Task: estimate the revTPSS result for orthorhombic CuIrRuNb (space group Pmmm, orthorhombic) (under biaxial strain of -1.2% in the (001) plane).
Answer: near-Fermi-level density of states (DOS, window half-width ≈ 0.2 eV) 0.916 states/eV per atom, mean magnitude of the group velocity on the Fermi surface 2.813 10⁵ m/s, energy difference ΔE with respect to the unstrained lattice 5.056 meV atom⁻¹ and ⟨σ∥⟩ (tension positive) -4.770 GPa

Task: estimate the r2SCAN+rVV10 result for C3H6CrN2O6 (space group P21/m) (at 2 GPa) (remark: doubtful: two programs disagree under rVV10).
Answer: shortest center-to-vertex distance in the Cr coordination polyhedron 1.561 Å and longest Cr bond length in the first coordination shell 1.561 Å

Task: estimate the hybrid DFT (HSE06) result for hexagonal SnNi3 (space group P63/mmc, hexagonal) (8 GPa).
Answer: calculated bandgap energy 0.00 eV
When SnNi3 (P63/mmc) at ambient pressure is measured, the band gap is 0 eV (a metal, no gap).

Task: estimate the DD-r2SCANH result for trigonal Ba3As2S8 (space group P-3m1, trigonal) (under biaxial strain of -1.5% in the (0001) plane).
Answer: calculated bandgap energy 2.60 eV

Q: What does SOGGA11 give for InAl3PSb3 (space group Pmm2)?
A: The G_Hill is 17.90 GPa, the E_Hill is 48.67 GPa, the Poisson's ratio (Hill) is 0.359, the theoretical Vickers hardness (Hv, empirical model) is 2.703 GPa and the polycrystalline longitudinal sound velocity is 4.330 km/s.

Q: What does DFT (r2SCAN) give for tetragonal VTa4C4 (space group I4/m, tetragonal)?
A: The near-Fermi-level density of states (DOS, window half-width ≈ 0.2 eV) is 0.378 states/eV per atom.

Task: estimate the DFT-PBEsol result for Ba2HgAs2 (space group Cmc21).
Answer: mean atomic volume 31.4 Å^3/atom

Q: What does DFT (r2SCAN) give for rhombohedral Sn2Ge3Se5 (space group R-3m, rhombohedral)?
A: The formation enthalpy is -0.23 eV atom⁻¹.

Task: estimate the DFT (r2SCAN) result for orthorhombic Ti4Zr2GeAs2 (space group Amm2, orthorhombic) (under biaxial strain of +3% in the (001) plane) (remark: doubtful: the average over energy may be far from the value at the Fermi level itself, and can even change the other way).
Answer: near-Fermi-level density of states (DOS, window half-width ≈ 0.2 eV) 0.402 states/eV per atom

Q: What does WC give for monoclinic FeZrYGe2 (space group C2/m, monoclinic)?
A: The near-Fermi-level density of states (DOS, window half-width ≈ 0.2 eV) is 0.704 states/eV per atom.

Task: estimate the DFT (r2SCAN) result for C15 Os2La (space group Fd-3m, cubic).
Answer: mean atomic volume 19.2 Å^3/atom
Experimentally, it has a volume of 19.29 Å³/atom (diffraction).

Task: estimate the hybrid DFT (HSE06) result for tetragonal Ga2CuPS2 (space group I-4m2, tetragonal) ([001] axis strained uniaxially by +1.5%).
Answer: mean atomic volume 19.6 Å^3/atom